Within r²SCAN+rVV10//rev-vdW-DF2, WO2F2 (Cmcm) (remark: not checked against measurements; has imaginary modes) is found to have an energy of formation (from solid W and O₂ gas and F₂ gas) of -2.64 eV/atom.

Zr3N4 (Pnma) was studied in optB88-vdW//rev-vdW-DF2 (remark: not checked against measurements), where its energy of formation equals -1.77 eV/atom.

Within r2SCAN, WSi2 (I4/mmm) is found to have an energy of formation of -0.31 eV/atom. As measured, it has a formation enthalpy of -94.1 kJ/mol (298 K).

AlPt2 (Pnma) was studied in RPBE//rev-vdW-DF2, where its energy of formation equals -0.84 eV/atom. Experiment gives AlPt2 (Pmma) a formation enthalpy of -264 kJ/mol (quoted from the de Boer 1988 and Pretorius 1991 compilations).

Within RPBE//rev-vdW-DF2, C54 TiSi2 (Fddd) is found to have an energy of formation of -0.52 eV/atom. Experiment gives it a formation enthalpy of -42.9 kcal/mol (orthorhombic).

MoCl5 (P-1) was studied in rev-vdW-DF2 (remark: not checked against measurements; has imaginary modes; open d shells are described poorly without a U), where its energy of formation equals -0.99 eV/atom. In experiments on MoCl5 (C2/m), the formation enthalpy is -126 kcal/mol (298 K).

L12 Zn3Ti (Pm-3m) was studied in optB88-vdW//rev-vdW-DF2 (remark: not checked against measurements), where its energy of formation equals -0.20 eV/atom.

Ir4Si5 (P2_1/m) was studied in optB88-vdW//rev-vdW-DF2, where its energy of formation equals -0.58 eV/atom.

hexagonal WC (P-6m2) was studied in optB88-vdW//rev-vdW-DF2 (remark: not checked against measurements), where its energy of formation equals -0.19 eV/atom. As measured, it has a formation enthalpy of -9.67 kcal/mol (α, 298.15 K).

Within r2SCAN, TaN (P-6m2) is found to have an energy of formation of -1.31 eV/atom. Experiment gives TaN (phase not stated) a formation enthalpy of -58.2 kcal/mol (298 K).

Al3Ru2 (I4/mmm) was studied in optB88-vdW//rev-vdW-DF2, where its energy of formation equals -0.69 eV/atom.

C36 Zn2Ta (P6_3/mmc) was studied in optB88-vdW//rev-vdW-DF2 (remark: not checked against measurements), where its energy of formation equals -0.07 eV/atom.

ZrBr3 (P6_3/mcm) was studied in optB88-vdW//rev-vdW-DF2 (remark: not checked against measurements; has imaginary modes; open d shells are described poorly without a U), where its energy of formation (from solid Zr and Br₂ gas) equals -1.72 eV/atom.

ζ-Fe2N-type W2C was studied in RPBE//rev-vdW-DF2 (remark: not checked against measurements), where its energy of formation equals -0.01 eV/atom. Experiment gives W2C (P-3m1) a formation enthalpy of -26.4 kJ/mol (298 K).

Within r²SCAN+rVV10//rev-vdW-DF2, Ni31Si12 (P321) is found to have an energy of formation of -0.47 eV/atom. Experimentally, it has a formation enthalpy of -1850 kJ/mol.

V2N (P-31m) was studied in PBEsol on r²SCAN geometries, where its energy of formation equals -1.12 eV/atom. When it is measured, the formation enthalpy is -264.5 kJ/mol (298 K).